Computed values

BaPtBiO6 in #163
functional: TM
remark: doubtful: it includes the strain energy of another functional's geometry
energy of formation: -1.28 eV/atom

Nb3HfO8 in #47, +1% uniaxial strain along [100]
functional: DFT (PBEsol)
volume: 11.9 Å³/atom

Rb4AuI2Cl in #65
functional: HSE06 hybrid DFT
volume: 47.0 Å³/atom

YCrB4 in Cmmm
functional: OFR2
density of states within about 0.4 eV of the Fermi level: 0.212 states/eV per atom

TiTaMoCo in Imm2
functional: DFT (PBEsol)
Poisson's ratio (Hill average): 0.353
longitudinal speed of sound in a polycrystal: 5.200 km/s
transverse speed of sound in a polycrystal: 2.476 km/s
elastic Debye temperature: 338.5 K

TiV2NbO8 in #10, at 7.5 GPa
functional: r2SCAN meta-GGA
longest distance from O to its first shell of neighbours: 2.032 Å
change in volume: -2.995 %

ZrCo5 in #216
functional: DFT-LDA
remark: without LO-TO splitting
top optical phonon: 396 cm-1

rhombohedral BiAlO3 in #161, +2.4% uniaxial strain along [11-20], other dimensions held
functional: r2SCAN meta-GGA
mean electron mass: 0.38 m_e

SiC (carborundum) in #156, +1% biaxial strain in the (11-20) plane
functional: revTPSS
hole mass (harmonic mean over directions): 0.623 m_e
experimental value: unstrained SiC (4H, P63mc): hole mass = 1 m_e (density-of-states)

RhSn2 in Fm-3m
functional: rSCAN
volume: 21.4 Å³/atom
experimental value: RhSn2 (I4/mcm): volume = 19.25 Å³/atom (diffraction)

AgSn2Se3 in Immm, +1% biaxial strain in the (001) plane
functional: TPSS
density of states within about 0.2 eV of the Fermi level: 0.360 states/eV per atom

MnIrCoGe in #216
functional: PET-OMat-S (machine-learned potential)
volume: 13.3 Å³/atom

MgAl2Se2S2 in #81
functional: PET-OMat-S (machine-learned potential)
volume: 24.3 Å³/atom

LaGd2SnO in P4/mmm
functional: DFT (PBEsol)
remark: not the ground state
net moment: 2.84 μB/atom

C4H10Cl2N6O4Zn in P21/c, at 8 GPa
functional: r2SCAN meta-GGA
static permittivity: 5.7

K2CdSiS4 in I-42m, on the lattice of Ag2CdSiS4
functional: LC-ωPBE
calculated band gap: 8.29 eV

Pd2NiIn in #123, on the lattice of Pd2AuIn
functional: WC
net moment: 0.14 μB/atom

CaLaNi2Pb2 in #164
functional: MACE-MPA-0 (machine-learned potential)
lowest optical phonon at the zone centre (negative if imaginary): 37.46 cm⁻¹

LaCaPS in R-3m
functional: B3PW91
calculated band gap: 2.95 eV

Ca4Ag3Ge in R-3m, at 1.5 GPa
functional: DFT (PBEsol)
volume: 23.0 Å³/atom

Y2Pt10In3Ga in #38
functional: r2SCAN meta-GGA
energy of formation: -0.79 eV/atom

Ta3Pd in Cmmm, at 8 GPa
functional: PET-OMat-S (machine-learned potential)
volume: 16.7 Å³/atom

AlPbSb in P-3m1
functional: MACE-MPA-0 (machine-learned potential)
remark: doubtful: it relaxed to a cell whose proportions differ from the given one's by over 8%; without LO-TO splitting
top optical phonon: 322 cm-1

Au4Ag4Sn in #139
functional: DFT (PBEsol)
volume: 17.4 Å³/atom

VW8 in I4/mmm
functional: r2SCAN meta-GGA
calculated band gap: 0.00 eV

Hf2Ge in #140, +3% uniaxial strain along [110], other dimensions held
functional: DFT (PBEsol)
remark: doubtful
energy relative to the unstrained cell: 12.77 meV/atom

Fe2Ni9As in #123, at 5 GPa
functional: DFT-LDA
calculated band gap: 0.00 eV

FeV2S6 in #12, -1% uniaxial strain along [010]
functional: r2SCAN+D3(BJ)
calculated band gap: 0.00 eV

La4SiSbS2 in #74
functional: SevenNet-0 (machine-learned potential)
shear modulus (Hill average): 25.96 GPa
Young's modulus (Hill average): 68.78 GPa
Poisson's ratio (Hill average): 0.325
longitudinal speed of sound in a polycrystal: 4.253 km/s
transverse speed of sound in a polycrystal: 2.168 km/s
elastic Debye temperature: 235.6 K

Ti12CO3N2 in #35
functional: DFT (PBEsol)
density of states within about 0.4 eV of the Fermi level: 0.544 states/eV per atom

ordered Mg0.25Hg0.75S in #215
functional: BLYP
remark: doubtful: the gap is so narrow that the bands may be inverted
mean electron mass: 0.04 m_e

NbNiGe in Pnma, -1% biaxial strain in the (001) plane
functional: r2SCAN meta-GGA
calculated band gap: 0.00 eV